compound & space group & case & measured & theory & remark & average volume per atom [Å^3/atom] \\
\hline
GeSn$_2$N$_4$ & No. 11 & - & - & PET-OMat-S (machine-learned potential) & - & 15.6 \\
WTi2VO8 & C222 & +3.6% uniaxial strain along [010] & - & PBEsol & - & 11.6 \\
ordered CoPdSi$_{0.5}$Ge$_{0.5}$ & No. 156 & uniaxial strain ε = -2.25% along [0001] & - & PET-OMat-S (machine-learned potential) & doubtful: it relaxed to a cell whose proportions differ from the given one's by over 8% & 13.5 \\
ordered In$_{0.5}$Al$_{0.5}$As & No. 38 & - & - & MACE-MPA-0 (machine-learned potential) & - & 21.1 \\
4H-SiC & No. 186 & initial space group P63mc, form 1 & SiC (24-layer polytype, R3m): volume = 10.37 Å³/atom (diffraction) & Tersoff (force field) & - & 10.4 \\
ordered Sn$_{0.5}$Si$_{0.5}$C & No. 156 & P3m1 atomic arrangement with 38% mixed pairs & - & PBEsol & - & 13.1 \\
TaW$_2$ & No. 69 & - & - & PET-MAD-S 1.6 (machine-learned potential) & - & 16.5 \\
Cd$_2$ZnS$_2$Se & No. 119 & under biaxial strain of +1% in the (001) plane & - & WC & - & 23.9 \\
Al$_3$NP$_2$ & No. 156 & - & - & SevenNet-l3i5+D3(BJ) (machine-learned potential) & - & 16.2 \\
GeSSe & No. 156 & - & - & PET-MAD-S 1.6+D3(BJ) (machine-learned potential) & - & 21.1 \\
TiS & No. 166 & - & volume = 14.86 Å³/atom (diffraction) & PBE & - & 15.2 \\
WCu & No. 166 & - & - & PBEsol & - & 13.9 \\
ordered ZnSn$_{0.5}$Ge$_{0.5}$O$_3$ & No. 146 & uniaxial strain ε = +3% along [0001] & - & rigid-ion Morse (force field) & - & 10.4 \\
SnCSi$_6$ & No. 111 & uniaxial strain ε = +1.5% along [001] & - & RPBE & - & 19.5 \\
HfZr7N8 & C2/m & -2.25% biaxial strain in the (001) plane & - & PBEsol & - & 11.4 \\
TlNaCl$_2$ & No. 166 & - & - & PBE & - & 28.6 \\
MoAg & Cmmm & -1.6% biaxial strain in the (001) plane & - & PBEsol & - & 15.4 \\
Co$_3$Bi$_2$S$_2$ & No. 12 & - & - & SevenNet-0 (machine-learned potential) & - & 19.9 \\
GaAl$_2$N$_3$ & No. 164 & - & - & SevenNet-l3i5 (machine-learned potential) & - & 8.8 \\
alpha-Zn$_3$P$_2$ & - & under biaxial strain of -0.8% in the (001) plane & unstrained Zn3P2 (P42/nmc): volume = 18.59 Å³/atom (diffraction) & PET-OMAD-S (machine-learned potential) & - & 17.8 \\
ordered Al$_{0.5}$Ga$_{0.5}$P$_{0.5}$As$_{0.5}$ & No. 8 & - & - & PET-OMat-S (machine-learned potential) & - & 22.2 \\
Cd4Se3Te & Cm & - & - & r2SCAN & - & 30.4 \\
LiAg & No. 156 & uniaxial strain ε = +2% along [11$\bar{2}$0] & unstrained LiAg (Pm-3m): volume = 15.90 Å³/atom (diffraction) & PET-OMat-S (machine-learned potential) & - & 17.5 \\
Hf2Zr3C5 & R-3m & - & - & PET-OMAD-S (machine-learned potential) & - & 12.5 \\
NbSi$_5$C$_6$ & No. 156 & - & - & GFN1-xTB (tight binding) & - & 11.7 \\
HfTe$_2$ & No. 164 & - & - & optB88-vdW & - & 31.6 \\
YGaAl$_2$N$_4$ & No. 12 & uniaxial strain ε = +0.5% along [100] & - & LAK & doubtful: the cells may differ in a second way, such as a distortion that only some of them made, so their differences needn't come from the stated change & 10.4 \\
B2 MnZn & - & - & volume = 14.47 Å³/atom (diffraction) & RPBE & - & 14.4 \\
rhombohedral Bi & - & uniaxial strain ε = +1.5% along [1$\bar{1}$00] & unstrained Bi (R-3m): volume = 35.07 Å³/atom (78 K, diffraction) & MACE-MPA-0 (machine-learned potential) & - & 37.0 \\
NiIn$_2$F$_8$ & No. 14 & - & - & PBE+U & - & 13.7 \\
In$_3$P$_2$As & No. 44 & - & - & LDA & - & 25.4 \\
Cd2SSe & R-3m & at 2 GPa & - & PBE & - & 21.5 \\